compound & symmetry & case & measured & theory & volume [Å³ per atom] \\
\hline
Hf5Tl2B8 & P-6m2, #187 & - & - & GGA-PBEsol & 12.4 \\
K2PdS & Cmcm, #63 & - & - & HSE06 & 25.4 \\
Y5Ni2Sn & I4/mcm, #140 & - & - & r²SCAN & 24.7 \\
HfTi2O6 & Cm, #8 & NSP calculation & - & r²SCAN & 11.4 \\
K5In4I9 & I4/mmm, #139 & - & - & r2SCAN+rVV10 & 41.9 \\
BeZnP4 & P21/c, #14 & - & - & r²SCAN & 17.9 \\
Rb2BaSn2O6 & I4/mmm, #139 & - & - & r²SCAN & 17.6 \\
SrAu2O4 & I41/a, #88 & - & volume = 13.88 Å³/atom (diffraction) & HSEsol & 13.6 \\
Ba3CaCu5Ag & P21/m, #11 & - & - & r²SCAN & 26.8 \\
CrB2 & R-3m & - & CrB2 (P6/mmm): volume = 7.82 Å³/atom (diffraction) & r²SCAN & 8.4 \\
Mn3Nb8O16 & Cm, #8 & - & - & r²SCAN & 12.1 \\
Ruddlesden-Popper Sr2SnO4 & I4/mmm, #139 & - & - & r²SCAN & 14.8 \\
ordered Cs1.5Rb1.5Sr2NbO6 & C2/m, #12 & - & - & r2SCAN+rVV10 & 17.8 \\
VCoP & Pnma & - & - & r²SCAN & 11.4 \\
Cu2ScGaO4 & C2/c, #15 & - & - & HSE06 & 11.9 \\
AgPt3F16 & P-1, #2 & - & - & r²SCAN & 13.8 \\
V & Im-3m & - & volume = 13.83 Å³/atom (298 K, diffraction) & r²SCAN & 13.3 \\
Sm3Pd3Ga8 & Immm & - & - & r²SCAN & 18.5 \\
HfTiMo & P3m1, #156 & - & - & r²SCAN & 17.9 \\
ThMo2O8 & P4/mcc & - & ThMo2O8 (Pbca): volume = 16.53 Å³/atom (diffraction) & r²SCAN & 18.6 \\
tetragonal TiSnO3 & - & - & - & r2SCAN+U & 13.3 \\
red ZnP2 & - & - & volume = 19.82 Å³/atom (diffraction) & r²SCAN & 19.6 \\
ordered Cs0.5Rb0.5Zn4SbTe3O16 & P2, #3 & - & - & r²SCAN & 13.2 \\
Ti3BN & P21/m & - & - & r²SCAN & 11.7 \\